Simulation summary

| formula | space group | system | method | remark | result | lab value |
|---|---|---|---|---|---|---|
| As2 Ga1 In2 N1 | Imm2 | ε_biax = +2.4% in the (010) plane, all other strains zero | PBE | - | N(E) within ~0.2 eV of EF 0.106 states/eV per atom; strain energy Es 10.68 meV per atom; mean in-plane stress (negative in compression) 3.092 GPa | - |
| magnesium silver chloride (MgAg₆Cl₈) | Fm3̄m | - | WC | doubtful: it includes the strain energy of another functional's geometry | formation enthalpy -0.71 eV per atom | - |
| Al1 As1 O3 | R3m | under 1.5 GPa | PBE | - | computed band-gap energy 3.75 eV | - |
| M'-LuTaO₄ | - | +1.5% [010] uniaxial strain, lateral dimensions fixed | r²SCAN | - | mean nearest-neighbor separation 1.974 Å; min. Ta–1NN distance 1.877 Å; first-shell Ta bond distance (max.) 2.189 Å | - |
| Mg2BVO6 | R3 | - | PBEsol | - | unit-cell parameter a 4.809 Å; unit cell dimension c 14.23 Å; ρ_calc 3.608 g/cc; mean nearest-neighbor separation 1.647 Å | - |
| Ag1 Ba1 Na1 Se4 Sn1 | C2 | under 4 GPa | PBE | doubtful | unit-cell parameter a 10.36 Å; unit cell dimension c 7.346 Å; min. Ba–1NN distance 3.334 Å; first-shell Ba bond distance (max.) 3.381 Å; relative change in volume ΔV/V0 -10.48 % | - |
| fcc Pd | - | biaxially strained by -2% in the (001) plane | LDA | - | N(E) within ~0.2 eV of EF 2.070 states/eV per atom; average electron speed at the Fermi level 3.057 10⁵ m/s | - |
| yttrium scandium nitride (YSc₆N₇) | R3̄m | biaxially strained by -0.5% in the (0001) plane | PBEsol | - | ε⊥ (normal to the (0001) plane) 0.233 % | - |
| ordered Si₀.₅Sn₀.₅ | P3m1 | - | PET-OMat-S (machine-learned potential) | - | formation enthalpy 0.17 eV per atom | - |
| marcasite FeS2 | Pnnm | - | r²SCAN | without LO-TO splitting | highest phonon wavenumber at q = 0 (without LO–TO splitting) 457 cm-1 | highest zone-centre phonon 455 cm⁻¹ (Raman scattering) |
| TiWN2 | P3m1 | - | PW91 | - | N(E) within ~0.2 eV of EF 0.227 states/eV per atom; average electron speed at the Fermi level 2.530 10⁵ m/s | - |
| ordered NaCl₀.₅Br₀.₅ | R3̄m | biaxially strained by -1% in the (101̄0) plane | MACE-MPA-0+D3(BJ) (machine-learned potential) | - | strain energy Es 0.683 meV per atom; mean in-plane stress (negative in compression) -0.469 GPa | - |
| Ti3Nb2N5 | R-3m | +0.8% biaxial strain in the (10-10) plane | PBEsol | - | ε⊥ (normal to the (101̄0) plane) -0.609 % | - |
| gallium aluminum arsenide (GaAl₂As₃) | P3m1 | - | TASK | - | computed lowest direct band-gap energy E_dir 2.226 eV | - |
| Br1 Cl2 La1 | Pm | under uniaxial strain of -1.5% in the [100] direction | PBEsol | - | cell volume per atom 27.0 Å^3/atom | - |
| Ba2VNiO6 | P4/mmm | - | PBE | - | magnetization M 0.14 μ_B/atom | - |